Simulation summary

Task: estimate the MS2 result for NbS [P-6m2].
Answer: atomic volume 15.4 Å^3/atom
Experimentally, NbS (P-6m2) has a volume of 15.55 Å³/atom (diffraction).

Task: estimate the GGA-PBEsol result for FeB-type MnB [Pnma] (-1% biaxial strain in the (100) plane).
Answer: atomic volume 8.0 Å^3/atom
In the lab, unstrained MnB (Pnma) shows a volume of 8.58 Å³/atom (diffraction).

Task: estimate the r2SCAN+SOC result for In2ZrF6 [C2/m] (-2% uniaxial strain along [100]).
Answer: atomic volume 19.1 Å^3/atom

Task: estimate the GGA-PBEsol result for K<sub>2</sub>Mg<sub>3</sub>PbP<sub>4</sub> [C222, No. 21].
Answer: atomic volume 25.6 Å^3/atom

Q: What does r²SCAN give for CsScGeBr<sub>3</sub>Cl<sub>3</sub> [P1, No. 1]?
A: The atomic volume is 36.4 Å^3/atom.

Task: estimate the WC result for TiRuTe [F-43m].
Answer: atomic volume 19.1 Å^3/atom

Task: estimate the r2SCAN+SOC result for BaZnSn [P6<sub>3</sub>/mmc, No. 194].
Answer: atomic volume 31.7 Å^3/atom
When it is measured, the volume is 31.37 Å³/atom (diffraction).

Task: estimate the GGA-PBEsol result for Si<sub>2</sub>GeP<sub>4</sub> [Imma, No. 74].
Answer: atomic volume 17.5 Å^3/atom

Task: estimate the r²SCAN result for Sr<sub>6</sub>AlFeO<sub>2</sub> [Fm-3m, No. 225] (-1% uniaxial strain along [111]) (remark: doubtful).
Answer: atomic volume 27.5 Å^3/atom

Task: estimate the r²SCAN result for Ba2ScAgO4 [P4/mmm].
Answer: atomic volume 17.9 Å^3/atom

Q: What does GGA-PBEsol give for AuBiS<sub>2</sub> [R-3m, No. 166] (-0.75% biaxial strain in the (0001) plane)?
A: The atomic volume is 27.8 Å^3/atom.

Q: What does LDA give for TiSn<sub>2</sub>Te<sub>6</sub> [P-31m, No. 162] (remark: doubtful: it relaxed to a cell whose proportions differ from the given one's by over 8%)?
A: The atomic volume is 29.1 Å^3/atom.

Task: estimate the PET-OMat-S (machine-learned potential) result for GaAl3N3As [Pm] (-0.8% uniaxial strain along [100]).
Answer: atomic volume 13.4 Å^3/atom

Task: estimate the r2SCAN-L result for ZrTi<sub>3</sub>Ta<sub>4</sub>Si<sub>4</sub> [I4mm, No. 107].
Answer: atomic volume 17.0 Å^3/atom

Task: estimate the r2SCAN+rVV10 result for C<sub>2</sub>HgN<sub>2</sub> [I-42d, No. 122] (at 0.5 GPa).
Answer: atomic volume 18.9 Å^3/atom
As measured, C2HgN2 (I-42d) at ambient pressure has a volume of 20.90 Å³/atom (diffraction).

Q: What does r²SCAN give for zinc orthosilicate (Zn<sub>2</sub>SiO<sub>4</sub>) [I-42d, No. 122] (at 9 GPa)?
A: The atomic volume is 10.7 Å^3/atom.
Experiment gives Zn2SiO4 (R-3) at ambient pressure a volume of 12.42 Å³/atom (diffraction).

Task: estimate the r²SCAN result for Sc<sub>3</sub>InO [Pm-3m, No. 221].
Answer: atomic volume 17.5 Å^3/atom

Task: estimate the PET-MAD-S 1.6 (machine-learned potential) result for CsAuZnTeSe [C2/m, No. 12].
Answer: atomic volume 32.2 Å^3/atom

Q: What does MACE-MPA-0 (machine-learned potential) give for V<sub>3</sub>Mo [Cmcm, No. 63]?
A: The atomic volume is 14.0 Å^3/atom.

Q: What does rev-vdW-DF2 give for tellurium disulfide (TeS<sub>2</sub>) [C2, No. 5] (+1.2% biaxial strain in the (100) plane) (remark: doubtful: it relaxed to a cell whose proportions differ from the given one's by over 8%)?
A: The atomic volume is 25.6 Å^3/atom.

Q: What does PET-MAD-S 1.6 (machine-learned potential) give for TaVMoRu [P4mm, No. 99] (+1.5% biaxial strain in the (100) plane)?
A: The atomic volume is 15.4 Å^3/atom.

Q: What does r2SCAN+rVV10 give for Ca<sub>2</sub>PdNiZn [Imm2, No. 44] (-1.5% biaxial strain in the (001) plane)?
A: The atomic volume is 19.5 Å^3/atom.

Task: estimate the vdW-DF2 result for Na<sub>3</sub>Ag<sub>3</sub>Sb<sub>2</sub> [R-3m, No. 166] (+1% uniaxial strain along [0001]).
Answer: atomic volume 28.5 Å^3/atom

Q: What does r²SCAN give for L12 TiIr<sub>3</sub> [Pm-3m, No. 221]?
A: The atomic volume is 14.3 Å^3/atom.
In the lab, it shows a volume of 14.21 Å³/atom (diffraction).

Task: estimate the HSE result for In<sub>7</sub>P<sub>2</sub>As<sub>4</sub>Sb [R3m, No. 160].
Answer: atomic volume 28.6 Å^3/atom

Task: estimate the r²SCAN result for beta-divanadium nitride [P-31m, No. 162].
Answer: atomic volume 10.3 Å^3/atom

Task: estimate the r²SCAN result for B<sub>3</sub>NP<sub>2</sub> [Imm2, No. 44] (-1.5% uniaxial strain along [010]).
Answer: atomic volume 9.5 Å^3/atom

Task: estimate the EAM (force field) result for Mo<sub>4</sub>CuAl<sub>3</sub> [P3m1, No. 156].
Answer: atomic volume 16.7 Å^3/atom

Q: What does rev-vdW-DF2 give for HfPd<sub>5</sub> [Cmmm, No. 65]?
A: The atomic volume is 15.7 Å^3/atom.

Q: What does LDA give for B8 aluminium arsenide (-1.2% biaxial strain in the (0001) plane)?
A: The atomic volume is 17.4 Å^3/atom.
Experiment gives unstrained AlAs (F-43m) a volume of 22.67 Å³/atom (diffraction).

Q: What does rVV10 give for BaPbI [R-3m, No. 166] (+3% uniaxial strain along [11-20])?
A: The atomic volume is 44.3 Å^3/atom.

Task: estimate the GGA-PBEsol result for Sn<sub>3</sub>PO<sub>4</sub>F<sub>3</sub> [R3, No. 146].
Answer: atomic volume 17.1 Å^3/atom
Experiment gives Sn3PO4F3 (R3) a volume of 17.34 Å³/atom (diffraction).